First-principles data

GGA-PBEsol run on LiZnP (F-43m) finished: atomic volume = 15.2 A^3/atom; vs measured: volume 16.08 Å³/atom (diffraction)
GFN1-xTB (tight binding) run on nevskite (BiSe), (0001) biaxial strain, ε = +1.5% finished: atomic volume = 26.9 A^3/atom; vs measured: unstrained BiSe (Fm-3m): volume 26.87 Å³/atom (diffraction)
vdW-DF-cx run on orthorhombic Cd₃Se₂Te₂Zn (Amm2, orthorhombic), -1.2% uniaxial strain parallel to [001] finished: atomic volume = 29.5 A^3/atom
GGA-PBEsol run on tetragonal Cu₂K₂SeTe (P4mm, tetragonal) finished: atomic volume = 24.2 A^3/atom
GGA-PBE run on MoCoB (Pnma), +1% biaxial strain in the (010) plane finished: atomic volume = 10.3 A^3/atom; vs measured: unstrained MoCoB (Pnma): volume 10.39 Å³/atom (diffraction)
PET-OMat-S (machine-learned potential) run on trigonal C₂HfSi (P3m1, trigonal) finished: atomic volume = 13.1 A^3/atom
GGA-PBE run on orthorhombic ordered Mg₀.₅Zn₀.₅O (Pmn2₁, orthorhombic), -1% uniaxial strain parallel to [010] finished: atomic volume = 12.2 A^3/atom
SevenNet-l3i5 (machine-learned potential) run on hexagonal Laves phase Cr₂Ta finished: atomic volume = 13.9 A^3/atom; vs measured: volume 14.11 Å³/atom (diffraction)
PET-MAD-S 1.6 (machine-learned potential) run on Hg2AsI (R3m), -0.8% biaxial strain in the (0001) plane finished: atomic volume = 33.9 A^3/atom
SevenNet-0 (machine-learned potential) run on Fe2Pt3MnNi2 (Pmm2) (remark: not the ground state) finished: atomic volume = 13.3 A^3/atom
GGA-PBEsol run on MgMn4S6 (R-3), -3.6% biaxial strain in the (0001) plane finished: atomic volume = 14.4 A^3/atom
GGA-PBEsol run on cubic Mg₂O₆TiZr (Fm-3m, cubic) finished: atomic volume = 12.2 A^3/atom
GGA-PBEsol run on cubic C₇Ge (P-43m, cubic) finished: atomic volume = 7.1 A^3/atom
MACE-MPA-0+D3(BJ) (machine-learned potential) run on tetragonal BaBr₆Cs₂Pb (P4/mmm, tetragonal) finished: atomic volume = 45.5 A^3/atom
EAM (force field) run on orthorhombic FeNi₂Pt (Pmma, orthorhombic), +2.4% uniaxial strain parallel to [100] finished: atomic volume = 11.7 A^3/atom
SevenNet-0 (machine-learned potential) run on tetragonal CCr₂N (P4/mmm, tetragonal), under 8 GPa finished: atomic volume = 8.3 A^3/atom
GGA-PBEsol run on wurtzite GaP (P6₃mc, hexagonal), (10-10) biaxial strain, ε = +1% finished: atomic volume = 20.4 A^3/atom; vs measured: unstrained GaP (F-43m): volume 20.24 Å³/atom (diffraction)
LDA run on tetragonal AlRu₂Ti (P4/mmm, tetragonal), +3% uniaxial strain parallel to [001] finished: atomic volume = 13.6 A^3/atom
PET-MAD-S 1.6 (machine-learned potential) run on InAl7 (R-3m) finished: atomic volume = 17.2 A^3/atom
GFN1-xTB (tight binding) run on In4BP3As2 (R3m) finished: atomic volume = 24.3 A^3/atom
MACE-MPA-0 (machine-learned potential) run on monoclinic LuO₈Ta₂Y (P2, monoclinic) finished: atomic volume = 12.6 A^3/atom
PET-MAD-S 1.6 (machine-learned potential) run on trigonal Ga₂NP (P3m1, trigonal), -1.2% uniaxial strain parallel to [0001] finished: atomic volume = 15.5 A^3/atom
r²SCAN run on hexagonal InLaPd (P-62m, hexagonal) finished: atomic volume = 24.2 A^3/atom
GGA-PBEsol run on tetragonal BaHf₂O₆Sr (P4/mmm, tetragonal), +1.2% uniaxial strain parallel to [110] finished: atomic volume = 14.1 A^3/atom